TaNbC (space group P3m1) / SevenNet-0 (machine-learned potential) / C44 47.01 GPa / isotropic Poisson ratio (VRH) 0.370 / longitudinal wave speed cL in a polycrystal 5.359 km s⁻¹ / isotropic aggregate VS 2.434 km s⁻¹ / elastic Debye temperature θD 337.5 K
Ti2PI (space group P-6m2) / PET-OMat-S (machine-learned potential) / C44 69.32 GPa / max. Γ phonon freq. (computed cell) 366.1 1/cm / isotropic Poisson ratio (VRH) 0.218 / longitudinal wave speed cL in a polycrystal 5.460 km s⁻¹ / isotropic aggregate VS 3.280 km s⁻¹ / elastic Debye temperature θD 405.3 K
Al2AsBi (space group P-4m2) / DFT-PBEsol / C44 37.77 GPa / max. Γ phonon freq. (computed cell) 338.6 1/cm / isotropic Poisson ratio (VRH) 0.272 / longitudinal wave speed cL in a polycrystal 4.292 km s⁻¹ / isotropic aggregate VS 2.401 km s⁻¹ / elastic Debye temperature θD 264.9 K
CoPtNi (space group P3m1) / EAM (force field) / C44 53.79 GPa / max. Γ phonon freq. (computed cell) 278.0 1/cm
TiNbCN (space group P3m1) / PET-OMAD-S (machine-learned potential) / C44 91.38 GPa / isotropic Poisson ratio (VRH) 0.281 / longitudinal wave speed cL in a polycrystal 8.062 km s⁻¹ / isotropic aggregate VS 4.447 km s⁻¹ / elastic Debye temperature θD 681.1 K [measured: TiNbCN (alloy, Fm-3m): Poisson's ratio = 0.22 (sound velocity)]
SrCaFe2O4 (space group P4/mmm), 1 + 1 superlattice / PET-OMat-S (machine-learned potential) / C44 27.06 GPa / isotropic Poisson ratio (VRH) 0.271 / longitudinal wave speed cL in a polycrystal 5.995 km s⁻¹ / isotropic aggregate VS 3.362 km s⁻¹ / elastic Debye temperature θD 467.0 K
Mn2Cu2Cd2AlIn (space group P4mm), 1 + 1 superlattice / SevenNet-l3i5 (machine-learned potential) / C44 37.13 GPa / isotropic Poisson ratio (VRH) 0.356 / longitudinal wave speed cL in a polycrystal 3.839 km s⁻¹ / isotropic aggregate VS 1.817 km s⁻¹ / elastic Debye temperature θD 241.7 K
ZrSSe (space group P3m1) / PBE+D3(BJ) / C44 13.47 GPa
Cd2MnNiO4 (space group P3m1), SL with (m, n) = (1, 1) / MACE-MPA-0 (machine-learned potential) (remark: not the ground state) / C44 12.94 GPa
FeCo2Ni (space group P4/mmm) / MACE-MPA-0 (machine-learned potential) / C44 118.2 GPa / isotropic Poisson ratio (VRH) 0.303 / longitudinal wave speed cL in a polycrystal 5.716 km s⁻¹ / isotropic aggregate VS 3.036 km s⁻¹ / elastic Debye temperature θD 450.7 K
In2Ga2P2BiSb (space group P3m1), 1 + 1 superlattice / PET-MAD-S 1.6 (machine-learned potential) / C44 20.43 GPa / isotropic Poisson ratio (VRH) 0.309 / longitudinal wave speed cL in a polycrystal 3.650 km s⁻¹ / isotropic aggregate VS 1.918 km s⁻¹ / elastic Debye temperature θD 210.2 K
ordered Hf0.5Ti0.5TaNbC3 (space group P3m1), SL with (m, n) = (1, 1) / PET-OMat-S (machine-learned potential) / C44 201.2 GPa
ordered Zr0.5Ti0.5CrN2 (space group P4/mmm), SL with (m, n) = (1, 1) / PET-OMat-S (machine-learned potential) / C44 89.02 GPa / isotropic Poisson ratio (VRH) 0.240 / longitudinal wave speed cL in a polycrystal 7.573 km s⁻¹ / isotropic aggregate VS 4.431 km s⁻¹ / elastic Debye temperature θD 675.9 K
KNaAu2 (space group P4/mmm) / DFT-PBE / C44 12.37 GPa / max. Γ phonon freq. (computed cell) 164.2 1/cm
Mn6AgZnCN (space group P4/mmm), SL with (m, n) = (2, 2) / PET-OMat-S (machine-learned potential) / C44 55.63 GPa
CsSnBrI2 perovskite (space group P4/mmm) / PET-OMAD-S (machine-learned potential) / C44 4.19 GPa
ordered In0.5Ga0.5P0.5As0.5 (space group P-4m2), SL with (m, n) = (2, 2) / GFN1-xTB (tight binding) / C44 31.96 GPa / isotropic Poisson ratio (VRH) 0.326 / empirically estimated Vickers hardness 3.956 GPa / longitudinal wave speed cL in a polycrystal 4.541 km s⁻¹ / isotropic aggregate VS 2.309 km s⁻¹ / elastic Debye temperature θD 265.1 K
Y2Nb2N4SeS (space group P-6m2), 1 + 1 superlattice / PET-MAD-S 1.6 (machine-learned potential) / C44 57.95 GPa / max. Γ phonon freq. (computed cell) 812.9 1/cm
HfNbC2 (space group P-6m2) / MACE-MPA-0 (machine-learned potential) / C44 110.4 GPa / max. Γ phonon freq. (computed cell) 498.9 1/cm
CoNi2Cu (space group P3m1) / EAM (force field) / C44 52.48 GPa / isotropic Poisson ratio (VRH) 0.302 / longitudinal wave speed cL in a polycrystal 5.211 km s⁻¹ / isotropic aggregate VS 2.775 km s⁻¹ / elastic Debye temperature θD 411.9 K
InGaPBi (space group P3m1) / PET-MAD-S 1.6 (machine-learned potential) / C44 18.25 GPa / max. Γ phonon freq. (computed cell) 293.6 1/cm / isotropic Poisson ratio (VRH) 0.331 / longitudinal wave speed cL in a polycrystal 3.325 km s⁻¹ / isotropic aggregate VS 1.672 km s⁻¹ / elastic Debye temperature θD 182.2 K
anatase TiO2 (space group I41/amd) / DFT-PBEsol / C44 46.87 GPa
ordered Hg0.5Zn0.5S (space group P3m1) / PET-MAD-S 1.6+D3(BJ) (machine-learned potential) / C44 16.37 GPa / max. Γ phonon freq. (computed cell) 331.2 1/cm
Al2Ga2SbAs3 (space group R3m) / SevenNet-0+D3(BJ) (machine-learned potential) / C44 18.54 GPa / max. Γ phonon freq. (computed cell) 347.5 1/cm / isotropic Poisson ratio (VRH) 0.333 / empirically estimated Vickers hardness 3.418 GPa / longitudinal wave speed cL in a polycrystal 4.422 km s⁻¹ / isotropic aggregate VS 2.214 km s⁻¹